Calculated properties

CaHgO2 (space group R-3m) by r²SCANh => formation energy -1.91 eV per atom
Zr2Ni2Pd (space group P4/mbm) by DFT-r2SCAN => bulk modulus 161 GPa
TiV2O4 (space group Cmmm), temperature: 300 by r²SCAN+U => share of the heat-carrying phonons' scattering that is by four-phonon collisions at 300 K by the Boltzmann equation in r2SCAN+U 12.0 %, free path beyond which half of the heat is carried at 300 K by the Boltzmann equation in r2SCAN+U 21.6 nm
Sc3Ni2In3 (space group P-62m) by DFT-r2SCAN => bulk modulus 93 GPa
ordered Cd0.5Zn0.5SnAs2 (space group I-4) by r²SCAN+rVV10 => shear modulus 30 GPa, Young's modulus 77 GPa
Ba3ZnAl4 (space group Pmmn) by DFT-r2SCAN => ratio of the second-greatest to the greatest of the three principal plasma energies 0.45, share of sunlight that a flat surface absorbs 49 %, transmittance of daylight through a film 10 nm thick 25 %, plasmonic quality −ε1/ε2 at 800 nm 0.00, reflectance at 800 nm 52 %, contrast of the reflectance between polarisations at 800 nm 5 points
Al4CO4 (space group Cmc21) by DD-RSH-CAM => computed excess of the least direct gap over the band gap by DD-RSH-CAM 0.12 eV
K4BeP2 (space group R-3m), (0001) surface by r²SCAN+rVV10 => surface energy 0.25 J/m²
defect chalcopyrite MnGa2S4 by DFT-HSE06 => computed least direct gap 3.52 eV, computed band gap with spin-orbit coupling 3.52 eV; vs experiment: band gap = 3.47 eV (single crystal, in the basal plane, spectroscopic ellipsometry), band gap = 3.75 eV (single crystal, along c, spectroscopic ellipsometry)
LaAuO3 (space group Pbcm) by G0W0 with the Bethe-Salpeter equation (from r²SCAN) => computed optical gap by G0W0 and the Bethe-Salpeter equation 2.61 eV, energy of the lowest direct exciton by G0W0 and the Bethe-Salpeter equation 2.61 eV, computed binding energy of the exciton that the optical gap counts 1.08 eV
NaTl2Pb (space group I4/mmm) by DFT-r2SCAN => formation energy -0.13 eV per atom
Bi2InTe4 (space group R-3m) by r²SCAN+rVV10 => spin polarisation of the current, negative for the minority spin 0.00 %, root-mean-square Fermi velocity 3.78 10⁵ m/s, lowest plasma frequency of any direction 2.48 eV, resistivity times mean free path 30.5 10⁻¹⁶ Ω m², resistivity times mean free path, along the best axis 28.1 10⁻¹⁶ Ω m², resistivity times mean free path, along the worst axis 31.9 10⁻¹⁶ Ω m²